tetragonal WAl3 (space group I4/mmm, No. 139)
functional: EAM (force field)
average volume per atom: 16.8 A^3/atom

rhombohedral bismuth iron oxide (space group R3c, No. 161)
functional: revPBE
remark: not the ground state
net magnetic moment μ: 0.98 μB per atom
measured: BiFeO3 (perovskite): saturation moment per atom = 0.01 μB (in a saturating field, 5 K, weak ferromagnetism of canted antiferromagnet, epitaxial film, SQUID magnetometry)

monoclinic elemental selenium (Se) (space group C2/m, No. 12)
functional: r2SCAN meta-GGA
mean distance between the selenium site and the 6 closest atoms: 2.861 Å

orthorhombic Pt3Ge2 (space group Cmcm, No. 63), +2.4% uniaxial strain along [010]
functional: SevenNet-0 (machine-learned potential)
strain-induced change in total energy: 2.965 meV atom⁻¹
uniaxial normal stress (compression negative): 2.365 GPa

glaserite-type K1.5Na0.5SeO4 (space group P-3m1, No. 164), +3% uniaxial strain along [1-100]
functional: r2SCAN meta-GGA
strain-induced change in total energy: 2.199 meV atom⁻¹
uniaxial normal stress (compression negative): 1.455 GPa

ZrGeTe (space group P4/nmm), +1.2% uniaxial strain along [001]
functional: PBE+D3(BJ)
average volume per atom: 21.0 A^3/atom
measured: unstrained ZrGeTe (P4/nmm): volume = 21.42 Å³/atom (diffraction)

RuCuAl2 (space group Cmmm), -1% biaxial strain in the (100) plane
functional: SCAN
D(E) averaged from about 0.4 eV below to about 0.4 eV above EF: 0.285 states/eV per atom

monoclinic SnPbGeSi3N8 (space group Pm, No. 6)
functional: DFT (PBE)
electron effective mass: 0.35 m_0